1. L12 CrPt3 in Pm-3m: r2SCAN+D4 (remark: in its own antiferromagnetic order) net magnetic moment 0.0 μB/atom; vs expt.: saturation moment per atom = 0.63 μB (spontaneous magnetization)
2. (NH₄)₆Sb₄(SO₄)₃F₁₂ in No. 143: r2SCAN+rVV10 volume 10 Å³/atom